First-principles data

compound & space group & case & functional & remark & result & observed \\
\hline
rhombohedral SnSb$_{2}$Te$_{4}$ & R$\bar{3}$m & ε_[1$\bar{1}$00] = +0.75%, uniaxial & rev-vdW-DF2 & - & mean atomic volume 32.7 A^3/atom & unstrained SnSb2Te4 (R-3m): volume = 31.94 Å³/atom (diffraction) \\
monoclinic Zn$_{4}$Te$_{2}$SSe & Cm & - & WC & - & orientationally averaged effective hole mass (harmonic average) 0.250 m_e & - \\
tetragonal BaGe$_{2}$ & I4/mmm & - & PBEsol & - & polycrystalline P-wave velocity 3.566 km s⁻¹; aggregate shear-wave velocity V$_{S}$ 1.858 km s⁻¹; Θ$_{D}$ (elastic) 211.3 K & - \\
Zr2TaS5Te & Cm & +0.5% biaxial strain in the (001) plane & vdW-DF2 & - & electronic density of states near the Fermi level (within about 0.2 eV) 0.433 states/eV per atom & - \\
monoclinic C$_{2}$H$_{6}$N$_{4}$Se$_{2}$ & P2$_{1}$/c & - & r²SCAN+D3(BJ)-ATM & - & calculated energy band gap 1.55 eV & - \\
monoclinic Sr$_{2}$HgPBi & P2$_{1}$/m & - & r2SCAN & doubtful: the gap is so narrow that the bands may be crossed or inverted & calculated E$_{g}$ (direct) 0.037 eV & - \\
trigonal TlNiAlF$_{6}$ & P312 & under biaxial strain of +1.2% in the (0001) plane & PBEsol & - & mean atomic volume 15.4 A^3/atom & - \\
RbKNaAgF6 & F-43m & on the lattice of RbKNaCuF6 & LDA & - & electronic density of states near the Fermi level (within about 0.2 eV) 0.855 states/eV per atom & - \\
rhombohedral InGa$_{6}$Sb$_{5}$As$_{2}$ & R3m & - & MACE-MPA-0 (machine-learned potential) & - & second-order elastic constant C$_{44}$ 21.52 GPa; Poisson's ratio ν$_{H}$ in the Hill approximation 0.285; theoretical Vickers hardness (H$_{v}$, empirical model) 3.729 GPa; polycrystalline P-wave velocity 3.940 km s⁻¹; aggregate shear-wave velocity V$_{S}$ 2.160 km s⁻¹; Θ$_{D}$ (elastic) 233.5 K & - \\
orthorhombic LiRu$_{2}$P & Cmcm & - & LDA & doubtful: it includes the strain energy of another functional's geometry & formation enthalpy -0.38 eV atom⁻¹ & - \\
monoclinic In$_{3}$GaAl$_{2}$Sb$_{5}$P & Cm & in the In$_{3}$GaAl$_{2}$As$_{5}$P lattice & HSE06 & - & photon energy at which the absorption coefficient reaches 10 μm⁻¹ 2.771 eV; power reflection coefficient at 589 nm 33.45 %; n(589 nm) 3.741; k (589 nm) 0.080; n(193 nm) 1.307; k (193 nm) 2.927 & - \\
cubic Sr$_{2}$ReCdO$_{6}$ & Fm$\bar{3}$m & - & TASK & - & net spin moment 0.10 μB per atom & - \\